Calculated properties

Na4CuCl5 [C2/m] by r2SCANh → volume 22 Å³ per atom
NdWN3 [R3c] by MS2 → volume 12 Å³ per atom
Na4TeO5 [P-1] by r2SCAN+rVV10 → volume 12 Å³ per atom [experiment: volume = 11.88 Å³/atom (diffraction)]
MgCoGaO4 [Imma] by DFT (r2SCAN) → volume 10 Å³ per atom
Cs2SiTe3 [C2/m] by DFT (r2SCAN) → volume 46 Å³ per atom
KTlYInSe4 [P2/m] by DFT (r2SCAN) → volume 28 Å³ per atom
WAl4 [Cm] by DFT (r2SCAN) → volume 16 Å³ per atom
Fe2GaV3O12 [P-1] by r2SCAN+U → volume 13 Å³ per atom
HfCu2As2 [P-3m1] by r2SCAN+rVV10 → volume 17 Å³ per atom
RbScHf2Se6 [P-31m] by r2SCAN+rVV10 → volume 31 Å³ per atom
NaInTe2 [I4/mcm] by hybrid DFT (HSE06) → volume 32 Å³ per atom [experiment: volume = 31.53 Å³/atom (diffraction)]
PbPr2PdO7 [Imma] by DFT (r2SCAN) → volume 14 Å³ per atom
LiMg2(OH)2F3 [P3m1] by r2SCAN+rVV10 → volume 10 Å³ per atom
KNbF6 [Fm-3m] by DFT-PBEsol → volume 24 Å³ per atom [experiment: KNbF6 (P-4c2): volume = 16.85 Å³/atom (diffraction)]
Ga4(OH)8Cl3F [P1] by DFT (r2SCAN) → volume 11 Å³ per atom
K4PtSn9 [I4mm] by r2SCAN+rVV10 → volume 37 Å³ per atom
Ta2O5 [C2/m] by r2SCAN+rVV10 → volume 18 Å³ per atom [experiment: Ta2O5 (Pmmm): volume = 12.73 Å³/atom (diffraction)]
Mg4Al6O13 [I-43m] by DFT (r2SCAN) → volume 12 Å³ per atom
Si39C41 [P-4m2] by hybrid DFT (HSE06) → volume 10 Å³ per atom
HoZnPO [P6_3mc] by DFT (r2SCAN) → volume 16 Å³ per atom
CuAu-type CuInS2 by PBE0 → volume 21 Å³ per atom [experiment: CuInS2 (I-42d): volume = 21.20 Å³/atom (diffraction)]
Li5TiN3 [Imm2] by r2SCANh → volume 9 Å³ per atom
CaMgCl4 [I41/a] by r2SCAN+rVV10 → volume 24 Å³ per atom
LiMg2Zn3 [P6_3/mmc] by DFT (r2SCAN) → volume 16 Å³ per atom